DFT results

formula; symmetry; case; functional; remark; ionization potential [eV]; measured
Cs₂SnCl₆(111) surface; #225; film thickness 17.3 Å; LDA; -; 6.94; -
rock salt RbCl(001) surface; #225; film thickness 6.7 Å; PBE; -; 6.00; -
ZnSiN₂(112̄0) surface; #156; film thickness 9.1 Å; optB88-vdW; -; 5.33; -
ordered GeS₀.₅Se₀.₅; #26; free-standing 2D crystal, layer count 4; HSE06@PBE; doubtful; 4.56; GeS0.5Se0.5 (alloy, Pnma): ionisation energy 5.6 eV (XPS)
SnSi2Ge3; Imm2; (010) surface, 18.2 Å film, hydrogen-capped; LDA; -; 4.00; -
KCaCO₃F(112̄0) surface; #187; film thickness 12.9 Å; vdW-DF-cx; -; 5.69; -
SnPtS₄; -; free-standing 2D crystal; PBEsol; -; 6.02; -
BN; #42; free-standing 2D crystal, layer count 5; LDA; -; 6.17; -
VCoSi(110) surface; #216; film thickness 15.3 Å; r2SCAN; -; 4.49; -
ordered Sn₀.₅Si₀.₅O₂(010) surface; #65; film thickness 6.4 Å; PBE; -; 7.49; -
ilmenite LiNbO₃(112̄0) surface; -; film thickness 10.4 Å; PBE; -; 7.06; -
GaAl2PAs2; I-4m2; (100) surface, 8.0 Å film; rSCAN; -; 5.63; -
HfTi2Si3C6; Cm; (010) surface, 14.5 Å film; PBEsol; -; 4.25; -
ordered Sb₂Se₀.₅S₂.₅; #8; free-standing 2D crystal, 1-layer slab; PBE0@PBE; doubtful; 6.12; -
phenacite-type Ge₃N₄(0001) surface; -; film thickness 6.2 Å; PBE+D3(BJ); -; 6.24; -
Tl₂O; #166; free-standing 2D crystal, layer count 4; PBE+D3; -; 4.57; -
WSSe; #164; free-standing 2D crystal, 1-layer slab; HSE06@PBE; doubtful; 5.27; -
rhombohedral Sb₂Se₃; -; free-standing 2D crystal, 1-layer slab; PBE+D3; -; 5.46; Sb2Se3 (orthorhombic, Pbnm setting, Pnma): ionisation energy 5.13 eV ((100) face, XPS valence band edge and secondary electron cut-off)
CaMg₂Bi₂(0001) surface; #164; film thickness 15.2 Å; PW91; -; 3.40; -
1T-HfS₂; #164; free-standing 2D crystal, layer count 4; optB88-vdW; -; 6.55; -
Rh2O3(II)-type In₂O₃(100) surface; -; film thickness 16.0 Å; HSE06@PBE; -; 6.94; In2O3 (Ia-3): ionisation energy 8.15 eV
zinc blende AlP(110) surface; #216; film thickness 11.6 Å; HSE06@PBE; -; 6.21; -
wurtzite GaSb; P63mc; (11-20) surface, 8.6 Å film; PBEsol; -; 4.80; GaSb (F-43m): ionisation energy 4.76 eV
Sn₇S₂Se₅(110) surface; #12; film thickness 8.1 Å; vdW-DF; -; 4.84; -